DFT results

| Compound | Space group | System | measured | Theory | Remark | Result |
|---|---|---|---|---|---|---|
| Be₃CuZn₂ | R3̄m, #166 | - | - | DFT-r2SCAN | - | volume 10.4 Å³ per atom |
| T′-CuLa₂O₄ | - | - | - | r2SCAN+U | - | theoretical band gap 0.74 eV |
| La₃O₆Sc | R3̄, #148 | - | - | r2SCAN+U ΔSCF, scaled to measurement | - | estimated energy of Ce³⁺'s lowest 4f-5d absorption 3.03 eV |
| F₄S₃Zn₅ | C222₁, #20 | - | - | r2SCAN with spin-orbit coupling | - | share of Rashba's pattern in the conduction edge's spins in r2SCAN 0.00 %; valley splitting of the valence edge in r2SCAN 0.000 meV |
| AgO₂Y | R3̄m, #166 | - | - | evGW0 | - | theoretical band gap 4.56 eV |
| FeGa3O6 | P21/m | - | - | r2SCAN+U | - | largest atomic moment 3.99 μB; magnetisation 0.00 T; lead of parallel spins over the best other order -18 meV per magnetic atom |
| Al₆P₄Se₈SiZn₃ | I4̄, #82 | - | - | DFT-r2SCAN | - | magnetic moment 0.00 μB per atom |
| K3VO4 | P213 | - | - | DFT-r2SCAN | - | theoretical band gap 4.49 eV |
| CaO₃Zr | R3c, #161 | - | CaO3Zr (Pm-3m): volume = 12.99 Å³/atom (diffraction) | DFT-HSE06 | - | volume 13.2 Å³ per atom |
| InNbF8 | P1 | - | - | r2SCAN+rVV10 | - | density 4.07 g/cm³; energy above competing phases 36 meV/atom; cohesive energy 4.74 eV/atom |
| Ba2Y3Si2O9(BO3) | P21/m | - | - | DFT-r2SCAN | - | formation energy -3.38 eV per atom |
| AlPd₂Zn | Fm3̄m, #225 | - | - | DFT-r2SCAN | - | volume 14.1 Å³ per atom |
| BiSSbSe₂ | P6̄m2, #187 | - | - | DFT-HSE06 | - | theoretical band gap 0.92 eV |
| Ni4CoTe8 | P-3m1 | (01-12) surface, no spin | - | DFT-r2SCAN | - | surface energy 0.38 J/m² |
| AlFeIr₃Li | Amm2, #38 | (011) surface | - | DFT-r2SCAN | - | surface energy 2.39 J/m² |
| BaHf(BO3)2 | R-3 | (10-14) surface | - | r2SCAN+rVV10 | about 0.7 eV less on a face of like energy | semilocal ionisation energy 6.72 eV; semilocal electron affinity 1.34 eV |